Experimentally, GdRh (Pm-3m) has a volume of 20.27 Å³/atom (diffraction). vdW-DF-cx predicts that GdRh (space group Pm-3m) has an atomic volume of 19.9 Å³ per atom.

RPBE gives BSb (space group F-43m) an atomic volume of 18.7 Å³ per atom.

Experimentally, Tl2Te (C2/c) has a volume of 32.68 Å³/atom (293 K, diffraction). vdW-DF-cx predicts that monoclinic Tl<sub>2</sub>Te (space group C2/c) has an atomic volume of 32.3 Å³ per atom.

Measurements on CeSn3 (Pm-3m) find a volume of 26.14 Å³/atom (diffraction). HSE06 predicts that CeSn3 (space group Pm-3m) has an atomic volume of 26.7 Å³ per atom.

Measurements on MgB2 (P6/mmm) find a volume of 9.68 Å³/atom (diffraction). revTPSS gives AlB2-type MgB2 (space group P6/mmm) an atomic volume of 9.5 Å³ per atom.

In experiments on NiSO4 (Cmcm), the volume is 10.68 Å³/atom (diffraction). PET-OMATPES (a learned potential that was trained on r2SCAN), at its own relaxed structure and not DFT's predicts that orthorhombic NiSO<sub>4</sub> (space group Cmcm) has an atomic volume of 10.5 Å³ per atom.

Experiment gives BaHgS2 (Pmc21) a volume of 27.86 Å³/atom (296 K, diffraction). B3LYP predicts that orthorhombic BaHgS<sub>2</sub> (space group Pmc2<sub>1</sub>) has an atomic volume of 30.2 Å³ per atom.

When Pb3O4 (P42/mbc) is measured, the volume is 18.20 Å³/atom (293 K, diffraction). revPBE gives red lead (Pb<sub>3</sub>O<sub>4</sub>) an atomic volume of 20.6 Å³ per atom.